{"compound": "monoclinic GaAlO3", "space_group": "C2/m", "system": "+0.8% strain applied along the [100] axis", "method": "GGA-PBEsol", "V/N [Å³ per atom]": 10.1}
{"compound": "MgGeN2", "space_group": "R-3m", "experiment": "MgGeN2 (Pna21): band gap 4.28 eV (film, optical transmittance)", "method": "GGA-PBEsol", "calculated energy gap [eV]": 2.39}
{"compound": "AuCoSn2", "space_group": "P3m1", "method": "r²SCAN", "ρ [g/cm³]": 10.54, "average distance from each atom to its closest neighbor [Å]": 2.597, "unit-cell edge length a [Å]": 4.106, "unit cell dimension c [Å]": 15.98, "⟨d_NN⟩ (Co site, 8-fold coordination) [Å]": 2.605}
{"compound": "hcp cadmium", "space_group": "P63/mmc", "system": "external pressure of 8 GPa", "experiment": "Cd (P63/mmc) at ambient pressure: volume 21.59 Å³/atom (diffraction)", "method": "GGA-PBEsol", "V/N [Å³ per atom]": 19.0}
{"compound": "KLiTa2O6", "space_group": "Pmm2", "system": "-1.6% uniaxial strain along [010]", "method": "MACE-MPA-0 (machine-learned potential)", "strain energy per atom [meV atom⁻¹]": 2.984, "uniaxial stress (tension positive) [GPa]": -4.584}
{"compound": "Al6P4SbAs", "space_group": "Pm", "method": "GFN1-xTB (tight binding)", "bulk modulus K [GPa]": 68}
{"compound": "Ge2In2O5", "space_group": "P-3m1", "method": "HSE06@PBE", "calculated energy gap [eV]": 1.10}
{"compound": "NbWO5", "space_group": "I4mm", "method": "LDA", "remark": "doubtful: it includes the strain energy of another functional's geometry", "formation enthalpy [eV per atom]": -2.54}
{"compound": "FeIr2Ni", "space_group": "P4/mmm", "method": "GGA-PBE", "remark": "doubtful", "net spin moment [Bohr magnetons per atom]": 0.92}
{"compound": "half-Heusler titanium cobalt antimonide", "space_group": "F-43m", "system": "+1.2% strain applied along the [110] axis", "method": "LAK", "strain energy per atom [meV atom⁻¹]": 1.538, "uniaxial stress (tension positive) [GPa]": 2.444}
{"compound": "Cs2ClBr", "space_group": "C2/m", "system": "(001) plane strained biaxially by +1.6%", "method": "GGA-PBEsol", "average electron effective mass [m0]": 0.39}
{"compound": "CuAuSn8", "space_group": "C222", "method": "GGA-PBE", "V/N [Å³ per atom]": 25.5}